Cd2SeTe [I-42d] by PBEsol → volume 31.0 Å³/atom
La2Br4ICl [Amm2] by PBEsol → volume 32.2 Å³/atom
hexagonal ordered Si<sub>0.5</sub>Ge<sub>0.5</sub> [P6<sub>3</sub>mc] by GFN1-xTB (tight binding) → volume 23.1 Å³/atom
rhombohedral ordered GaSe<sub>0.5</sub>S<sub>0.5</sub> [R3m], +2% biaxial strain in the (0001) plane by PET-OMAD-S+D3(BJ) (machine-learned potential) → volume 22.0 Å³/atom
monoclinic ordered In<sub>0.5</sub>Ga<sub>0.5</sub>As<sub>0.25</sub>P<sub>0.5</sub>Sb<sub>0.25</sub> [P2] by PBEsol → volume 25.4 Å³/atom
orthorhombic strontium stannate (SrSnO<sub>3</sub>) [Cmcm] by SevenNet-l3i5 (machine-learned potential) → volume 13.8 Å³/atom; vs experiment: SrSnO3 (Pnma): volume 13.07 Å³/atom (diffraction)
orthorhombic Hf<sub>2</sub>PdSi<sub>2</sub> [Immm] by HISS → volume 16.4 Å³/atom
tetragonal ordered CdS<sub>0.75</sub>Se<sub>0.25</sub> [I4/mmm], +1% uniaxial strain along [100] by PBEsol → volume 20.4 Å³/atom